crystal, space group, system, observed, method, remark, net moment [μB/atom]
orthorhombic CrRbCsO3, No. 64, -, -, r²SCAN, -, 0.00
hexagonal Co5Pd, No. 187, under biaxial strain of +1.2% in the (11-20) plane, -, PBE, -, 1.45
BaCoV3O10, P-1, -, -, r²SCAN, -, 0.00
Fe5Co3Pt2, P4/mmm, "-3% biaxial strain in the (001) plane, other dimensions held", -, PBEsol, -, 1.88
monoclinic Ga3VBa2O8, No. 4, -, -, PBE+U, -, 0.14
nickel, -, -, saturation moment per atom = 0.616 μB, r²SCAN, -, 0.69
CrVCl6, -, "two-dimensional structure, in-plane uniaxial ε = +0.5%, ⊥ shortest lattice translation", -, PBEsol, -, 0.62
monoclinic MnMgO2, No. 8, -, -, SCAN, not the ground state, 1.25
rhombohedral CoMn3Cs2F12, No. 166, -, -, PBE+U, -, 0.56
Na3VS2O9, P21/m, -, -, r²SCAN, -, 0.13
EuSiCO, P3m1, -, -, PBE+U, -, 1.58
tetragonal Mn4KF13, No. 82, -, -, r²SCAN, -, 0.89